Compound	Symmetry	System	experimental value	Method	Remark	Result
trigonal CuZn5O6	P3m1, trigonal	+2.25% shear deformation between [11-20] and [0001]	-	WC	doubtful	density of states within about 0.4 eV of the Fermi level 0.250 states/eV per atom
tetragonal NbVC	P4/nmm, tetragonal	-	-	MACE-MPA-0 (machine-learned potential)	-	bulk modulus 276 GPa
fluorite-type SrCl2	Fm-3m	started as fluorite	band gap = 7.5 eV (Cl K and L2)	PBEsol	-	calculated band gap 5.3 eV
PtPdSi2	Pmc21	+3.6% biaxial strain in the (010) plane	-	revPBE	-	density of states within about 0.2 eV of the Fermi level 0.253 states/eV per atom